Computed values

Crystal & Space group & System & Theory & Calculated lowest direct bandgap [eV] & measured \\
\hline
C$_{22}$H$_{14}$ & P-1, no. 2 & - & HISS & 1.341 & optical gap = 1.84 eV (single crystal, 20 K, transmission EELS) \\
COS & R3m, no. 160 & +2% biaxial strain in the (10-10) plane, other dimensions held & HSE06+D3 & 6.427 & - \\
ordered Cs$_{0.5}$K$_{0.5}$GeH$_{3}$ & Pm, no. 6 & on the lattice of RbKGe2H6 & LDA & 1.919 & - \\
GaNbO4 & Cmmm & - & TASK & 2.668 & - \\
CaS$_{2}$C$_{2}$O$_{6}$F$_{6}$ & R-3, no. 148 & +2.4% biaxial strain in the (0001) plane & GW (G0W0 from HSE06) & 10.69 & - \\
Nb$_{2}$TaSr$_{4}$LiO$_{12}$ & I4/mmm, no. 139 & - & HSE06 & 4.252 & - \\
Zn$_{5}$MgS$_{4}$Te$_{2}$ & R3, no. 146 & - & r2SCAN & 2.010 & - \\
Sr2BiSbO4BrCl & Pm & - & TPSS & 3.885 & - \\